DFT results

Task: estimate the r2SCAN+rVV10 result for K₂NiO₂ (space group Immm).
Answer: V/N 14.3 Å3/atom
In experiments on K2NiO2 (I4/mmm), the volume is 20.06 Å³/atom (diffraction).

Q: What does r2SCAN+rVV10 give for BaMnAsF (space group P4/nmm)?
A: The V/N is 21.5 Å3/atom.

Task: estimate the r2SCAN result for BaCu₂Se₂ (space group I4/mmm) (no spin).
Answer: V/N 21.5 Å3/atom
When BaCu2Se2 (I4/mmm) is measured, the volume is 21.52 Å³/atom (diffraction).

Task: estimate the PBE result for Mn₃S₁₆ (space group P1).
Answer: V/N 27.7 Å3/atom